DFT results

Calculations on Zn2SO4 (space group P2/c) with PBE+D3(BJ) yield an average volume per atom of 14.2 A^3/atom. With GFN1-xTB (tight binding), we obtain for BN (space group P63/mmc) an average volume per atom of 9.2 A^3/atom. In experiments on it, the volume is 9.04 Å³/atom (diffraction). With PBE+D3(BJ), we obtain for Mo2S2SeTe (space group P3m1) an average volume per atom of 19.3 A^3/atom. With optB88-vdW, we obtain for CdI2-type SnSe2 an average volume per atom of 27.4 A^3/atom. Experiment gives SnSe2 (P-3m1) a volume of 25.73 Å³/atom (diffraction).